Simulation summary

Task: estimate the hybrid DFT (HSE06) result for a neutral Ru interstitial in Sc3RuGa2Al3 in P31m (27-atom cell, from the pure elements) (remark: doubtful: it includes the strain energy of another functional's geometry).
Answer: defect formation enthalpy ΔH$_{f}$ 1.8 eV

Q: What does hybrid DFT (HSE06) give for W substituting for Bi in Bi1 Pt1 Se1 in P2$_{1}$3 (1 out of 8)?
A: The density of states N(E) averaged over approximately E$_{F}$ ± 0.4 eV is 0.343 states/eV per atom.

Task: estimate the PET-OMat-S (machine-learned potential) result for the O4 Ta1 V1 (001) surface in P2$_{1}$/c (7.5-Å-thick slab).
Answer: specific surface energy 1.4 J m-2

Task: estimate the r2SCAN+D3(BJ) result for a neutral Sn vacancy defect (site 1 of 3) in S7 Sn3 Te1 Zr1 in P3m1 (36-atom simulation cell).
Answer: density of states N(E) averaged over approximately E$_{F}$ ± 0.4 eV 0.060 states/eV per atom

Task: estimate the DFT (PBEsol) result for Al4 Au1 Ga2 La1 in P4/mmm.
Answer: c$_{33}$ 145.7 GPa, c$_{44}$ 61.99 GPa and ν$_{VRH}$ 0.297

Task: estimate the hybrid DFT (HSE06) result for the Nb1 Rh1 (101) surface in P4/mmm (4.6-Å-thick slab).
Answer: calculated band gap 0.0 eV
When bulk Nb1 Rh1 (L1_0, P4/mmm) is measured, the band gap is 0 eV (a metal, no gap).

Task: estimate the hybrid DFT (HSE06) result for scheelite-type YVO$_{4}$.
Answer: calculated largest energy gap near the Fermi level 4.400 eV and calculated highest occupied to lowest unoccupied eigenvalue gap 4.400 eV
In experiments on YVO4 (zircon, I41/amd), the band gap is 3.8 eV (single crystal, optical absorption and reflectance).

Task: estimate the DFT (LDA) result for Ge substituting for Se in Ag3 N1 O3 Se1 in R3c (1 out of 4).
Answer: net μ$_{spin}$ per cell 0.000 μ_B and maximum atom-resolved spin moment 0.000 μ_B

Q: What does DFT (r2SCAN) give for RuCo2Rh3Al6 in Pmm2?
A: The density of states N(E) averaged over approximately E$_{F}$ ± 0.4 eV is 0.257 states/eV per atom, the shear modulus (VRH average) is 129.8 GPa, the VRH-averaged elastic modulus E is 322.7 GPa, the ν$_{VRH}$ is 0.243, the isotropic aggregate V$_{P}$ is 7.107 km/s and the polycrystalline shear wave velocity is 4.140 km/s.

Q: What does mBEEF give for Bi substituting for Se (site 1 of 2) in S2 Se1 in P1 (1 out of 12)?
A: The calculated largest energy gap near the Fermi level is 0.857 eV and the calculated highest occupied to lowest unoccupied eigenvalue gap is 0.857 eV.

Task: estimate the rev-vdW-DF2 result for N substituting for S in S2 Se2 Sn1 Ta1 in P-3m1 (1 out of 8) (remark: doubtful).
Answer: ΔE$_{sub}$ 2.1 eV

Q: What does GW (G0W0 from PBEsol) give for a sheet of CoSI in C2/m (2 layers)?
A: The calculated smallest direct gap is 1.016 eV.

Q: What does DFT (r2SCAN) give for a neutral Pa vacancy in PaP2 in P4/nmm (24-atom cell)?
A: The density of states N(E) averaged over approximately E$_{F}$ ± 0.4 eV is 0.527 states/eV per atom.

Task: estimate the DFT (PBEsol) result for Hf3 O8 Zr1 in Pm.
Answer: cell volume per atom 10 Å³ per atom

Task: estimate the SevenNet-l3i5 (machine-learned potential) result for the Co1 Pd1 V2 (110) surface in P4/mmm (3.7-Å-thick slab).
Answer: specific surface energy 2.1 J m-2

Q: What does DFT (r2SCAN) give for Cd8Mg2SeSTe8 in P1?
A: The cell volume per atom is 33 Å³ per atom.

Q: What does DFT (r2SCAN) give for the Al2 Pt3 Zn1 Zr3 (010) surface in Amm2 (6.1-Å-thick slab)?
A: The work function Φ is 3.8 eV.

Q: What does MACE-MPA-0 (machine-learned potential) give for the neutral Pb self-interstitial in Cs2 F6 Pb1 in P-3m1 (relative to the pure elements, supercell of 27 atoms)?
A: The defect formation enthalpy ΔH$_{f}$ is -1.6 eV.

Task: estimate the vdW-DF-cx result for the Au2 O1 Rb4 (010) surface in C2/m (10.8-Å-thick slab).
Answer: E$_{vac}$ − E$_{CBM}$ 1.7 eV

Q: What does r2SCAN+rVV10 give for a sheet of Hf2ZrSn2S10 in Cm (2 layers)?
A: The VBM depth below vacuum is 6.9 eV.

Q: What does DFT (PBEsol) give for a neutral Si vacancy (next to 3 Ge, 4 Mo, 2 Si and 1 V) in VMo3Ge5Si3 in Pm (24-atom cell)?
A: The density of states N(E) averaged over approximately E$_{F}$ ± 0.4 eV is 0.490 states/eV per atom.

Q: What does DFT (r2SCAN) give for TiAlIr2Co4 in Pmm2?
A: The density of states N(E) averaged over approximately E$_{F}$ ± 0.4 eV is 0.840 states/eV per atom, the electron spin polarization in an energy window around E$_{F}$ is -56.61 % and the maximum atom-resolved spin moment is 1.889 μ_B.

Q: What does DFT (PBEsol) give for the Br6 K2 V1 (110) surface in C2/m (11.7-Å-thick slab)?
A: The specific surface energy is 0.1 J m-2.

Q: What does DFT (PBEsol) give for the (001) surface of NiTi2O5 in Cmcm (9.8 Å film)?
A: The maximum atom-resolved spin moment is 1.498 μ_B.

Q: What does DFT (LDA) give for Co2 Cu1 Ge2 in P2/c?
A: The density of states N(E) averaged over approximately E$_{F}$ ± 0.4 eV is 0.644 states/eV per atom and the maximum atom-resolved spin moment is 0.004 μ_B.

Task: estimate the DFT (r2SCAN) result for a (100) film of TiPt3 (about 8 Å thick, with Pd for the outermost Pt).
Answer: work function Φ 4.5 eV

Task: estimate the hybrid DFT (HSE06) result for a (11-20) film of Hg1 O2 Sr1 (≈12 Å thick, Hg → Mg substitution at the outermost Hg sites).
Answer: VBM depth below vacuum 5.2 eV

Q: What does r2SCAN+rVV10 give for Ru substituting for Zr in 1T-ZrTe$_{2}$ (1 out of 9)?
A: The density of states N(E) averaged over approximately E$_{F}$ ± 0.4 eV is 0.324 states/eV per atom.

Task: estimate the DFT (r2SCAN) result for a neutral As vacancy defect (site 1 of 4) in As2 Ga3 P1 in Pm (relative to the pure elements, supercell of 24 atoms).
Answer: defect formation enthalpy ΔH$_{f}$ 3.5 eV

Task: estimate the DFT (r2SCAN) result for a neutral interstitial B atom in C1 Ga6 Zr10 in P-31m (relative to the pure elements, supercell of 34 atoms).
Answer: defect formation enthalpy ΔH$_{f}$ -1.1 eV

Task: estimate the r2SCAN+rVV10 result for Na substituting for Cd in Cd1 Pb3 S2 Te2 in Pm (1 out of 4) (remark: doubtful).
Answer: ΔE$_{sub}$ -1.0 eV

Q: What does hybrid DFT (HSE06) give for the Ag1 Pt1 (10-11) surface in R-3m (9.6-Å-thick slab)?
A: The calculated band gap is 0.0 eV.